{"formula": "silver indium chloride AgInCl4", "sg": "C2/m", "case": "under biaxial strain of +1.5% in the (100) plane", "xc": "LDA", "remark": "without LO-TO splitting", "highest-frequency Γ mode without LO–TO splitting [1/cm]": 289}
{"formula": "hexagonal diamond Si", "case": "under biaxial strain of +1.2% in the (0001) plane", "xc": "SevenNet-0 (machine-learned potential)", "remark": "without LO-TO splitting", "highest-frequency Γ mode without LO–TO splitting [1/cm]": 406, "expt.": "unstrained Si (4-layer polytype, P63/mmc): highest zone-centre phonon = 516 cm⁻¹ (powder, Raman at room temperature)"}
{"formula": "ZnHgSSe", "sg": "R3m", "xc": "Stillinger-Weber (force field)", "remark": "without LO-TO splitting", "highest-frequency Γ mode without LO–TO splitting [1/cm]": 444}
{"formula": "WNi2Cu", "sg": "Fm-3m", "xc": "PET-OMat-S (machine-learned potential)", "remark": "without LO-TO splitting", "highest-frequency Γ mode without LO–TO splitting [1/cm]": 238}